SrTe (P63/mmc), (10-10) surface, 11.9 Å film by DFT-r2SCAN → calculated band gap 2.3 eV; vs experimental value: bulk SrTe (Fm-3m): smallest direct gap = 3.6 eV (optical spectroscopy)